- BaMgNi5P2 [P4/mmm], -0.5% uniaxial strain along [110]: PBEsol mean atomic volume 15.1 A^3/atom
- Y6WO12 [R-3], +1% uniaxial strain along [0001]: PBEsol mean atomic volume 13.3 A^3/atom [experiment: unstrained Y6WO12 (R-3): volume = 13.45 Å³/atom (diffraction)]
- Sc$_2$SbTe [No. 166]: MACE-MPA-0 (machine-learned potential) mean atomic volume 25.7 A^3/atom
- Sn$_2$SiGe$_2$ [No. 160], -1.2% biaxial strain in the (0001) plane: GFN1-xTB (tight binding) mean atomic volume 26.9 A^3/atom
- In$_2$PdAu$_3$Sn$_3$ [No. 156]: SevenNet-l3i5 (machine-learned potential) mean atomic volume 24.0 A^3/atom
- Pd2Au8InSn [P-1], -0.75% biaxial strain in the (001) plane: PBEsol mean atomic volume 17.1 A^3/atom
- La2AsSe [P4/mmm]: PBEsol mean atomic volume 27.9 A^3/atom
- ilmenite-type ZnGeO$_3$ [No. 148]: PBEsol mean atomic volume 9.9 A^3/atom
- Sr$_2$SOCl$_2$ [No. 5]: rev-vdW-DF2 mean atomic volume 24.5 A^3/atom
- CrAg2 [I4/mmm]: PET-OMat-S (machine-learned potential) mean atomic volume 17.3 A^3/atom
- HfCoSi [No. 62]: PET-OMAD-S (machine-learned potential) mean atomic volume 14.1 A^3/atom
- LuSeO3F [P-1]: HSE06 (remark: doubtful) mean atomic volume 16.3 A^3/atom
- CsCoS$_2$ [No. 160]: r2SCAN+rVV10 mean atomic volume 20.4 A^3/atom
- CoBr$_3$ [No. 12]: LDA mean atomic volume 22.1 A^3/atom
- PtPd$_3$Ni$_4$ [No. 139], -3% biaxial strain in the (001) plane: PBEsol mean atomic volume 12.4 A^3/atom
- C$_2$H$_6$IAs [No. 61]: PET-OMAD-S+D3(BJ) (machine-learned potential) mean atomic volume 12.1 A^3/atom